Simulation summary

Compound  Symmetry  Case  experiment  Theory  Volume [Å³/atom]
half-Heusler TiFeTe  -  -  -  N12  16.0
Y4Se3SCl4  Fmm2  -  -  MACE-MPA-0+D3(BJ) (machine-learned potential)  27.9
SnSSe  I2_12_12_1  -  -  rSCAN  30.7
Ga3N2Sb  Cm  -  -  r2SCAN  16.2
Ca5Bi2O2  P4/mmm  -  -  PBEsol  23.5
ordered AlP0.4Sb0.6  Imm2  -  -  r2SCAN  25.5
Ga4Al2N4SbP  Cm  +1.5% biaxial strain parallel to (100)  -  r2SCAN+SOC  15.0
LuScHf2Ge8  Cm  -  -  HSE06  18.5
Ca2TaNbO7  Cm  -  -  r2SCAN+D3(BJ)  15.8
cotunnite HfO2  Pnma  +1.2% biaxial strain in the (001) plane  unstrained HfO2 (P21/c): volume = 11.53 Å³/atom (diffraction)  LDA  9.6
TaMnIrAl  F-43m  [111] axis strained uniaxially by -0.75%  -  HSE06  13.9
MgYPt2  Fm-3m  -  -  PET-MAD-S 1.6 (machine-learned potential)  18.8
YTl2BiSeS3  Pm  -  -  r2SCAN  27.6
CaPtAl  P-62m  -  CaPtAl (Pnma): volume = 19.82 Å³/atom (293 K, diffraction)  PET-OMAD-S (machine-learned potential)  19.2
EuLiSF  P4/nmm  -  -  HSE12s  17.4
SrLa2SnO6  R-3  [11-20] axis strained uniaxially by -4.5%  -  PET-OMat-S (machine-learned potential)  15.9
K2CdThTe4  P2/m  -  -  PBEsol  35.2
Ta2V3C2N3  P-6m2  -  -  vdW-DF-cx  9.7
BaZnLa2O5  Immm  -  BaZnLa2O5 (I4/mcm): volume = 15.37 Å³/atom (diffraction)  r2SCAN+D3(BJ)-ATM  15.6
Rh3Pt3Au2Zn4  I4/mmm  -  -  HISS  14.4
ordered Ga0.5Al0.5P  P-4m2  -  -  PBEsol  20.3
InGa2P3  I-4m2  -3% biaxial strain parallel to (001)  -  PET-OMat-S (machine-learned potential)  21.9
strontium orthoplumbate  P2_1/m  -  Sr2PbO4 (Pbam): volume = 15.47 Å³/atom (diffraction)  MS-B86bl  19.7
CaZnSi  P4/nmm  -  -  LDA  18.9